Calculated properties

Q: What does r²SCAN+rVV10 give for MgBe2Se3 [Cc]?
A: The net magnetization is 0.00 μB per atom.

Q: What does r²SCAN give for LaRhC [P42/mmc]?
A: The net magnetization is 0.00 μB per atom.

Task: estimate the r²SCAN, without spin-orbit coupling, averaged at 300 K, over all directions result for BiTa3O10 [Pmm2].
Answer: average effective mass of holes 2.53 m_e

Q: What does HSE give for RbTlCdSe3 [Cmcm]?
A: The calculated electronic band gap is 0.66 eV.

Q: What does G₀W₀@r²SCAN (with r²SCAN's spin-orbit coupling added) give for NaIn3Cl4 [R3m]?
A: The calculated direct QP gap (G₀W₀+SOC) is 2.83 eV and the calculated difference between the direct and fundamental band gaps (G0W0+SOC) is 0.15 eV.

Q: What does r²SCAN give for Ra3Bi4O12 [P4/mmm]?
A: The average volume per atom is 16.9 Å³/atom.

Q: What does r²SCAN+rVV10 give for SrCu2Sn2Te4(001) surface [Cm] (remark: perhaps lowered by a distortion)?
A: The specific surface energy is 0.40 J m⁻².

Task: estimate the r²SCAN+U result for copper(II) oxide [C2/c].
Answer: average volume per atom 10.6 Å³/atom
In experiments on CuO (Cc), the volume is 10.16 Å³/atom (diffraction).

Task: estimate the r²SCAN result for Sc2H2S [P-3m1].
Answer: density 3.31 g/cm^3, formation energy ΔEcp relative to the most competing phases -28 meV atom⁻¹, cohesive energy 4.46 eV per atom and density of states at the Fermi level 0.17 per eV per atom

Q: What does r²SCAN give for Cs5Co9ZnAs10 [I-4]?
A: The formation enthalpy is -0.35 eV per atom.

Task: estimate the HSE result for BeSeO4 [I-4].
Answer: calculated electronic band gap 6.56 eV

Task: estimate the r²SCAN result for cubic boron phosphide(211) surface (remark: may be polar).
Answer: specific surface energy 2.45 J m⁻²

Q: What does phonons at Γ and the response to a field (r²SCAN+rVV10) give for Se2S [C2] (temperature: 600, bands: hse06, carriers: electrons, doping: 19)?
A: The static dielectric constant εs (AMSET input) is 8.9 and the effective POP energy is 21 meV.

Q: What does r²SCAN+rVV10 give for Sr3DyO4 [C2/m]?
A: The difference in %R between polarizations (λ = 633 nm) is 7 points, the mean interband contribution to Im ε between 800 and 2500 nm is 2.2, the ⟨σ_abs⟩/V over the 700–1350 nm band for a small sphere in H₂O is 55.7 μm² per μm³ and the ⟨σ_abs⟩/V over the 400–700 nm band for a small sphere in H₂O is 5.3 μm² per μm³.

Q: What does r²SCAN+rVV10 give for RuN3Cl2 [P-1]?
A: The ω_max(Γ) without LO-TO splitting is 2252 cm-1, the Raman scattering efficiency of the strongest peak in the 120–400 cm⁻¹ range is 280.2 10⁻⁹ per cm and steradian, the peak area of the strongest Raman mode in the 120–400 cm⁻¹ region normalized to the area of the entire spectrum is 7 % and the combined scattering efficiency of all Raman peaks from 120 to 400 cm⁻¹ (longitudinal optical phonons omitted) is 1251.2 10⁻⁹ per cm and steradian.

Q: What does r²SCAN give for Re6OsPt [P-6m2]?
A: The TDDFT reflectance at 58.4 nm is 44.6 %, the TDDFT reflectance at 30.4 nm is 0.54 %, the absorption length at 58.4 nm (TDDFT) is 3.8 nm and the absorption length at 30.4 nm (TDDFT) is 27.7 nm.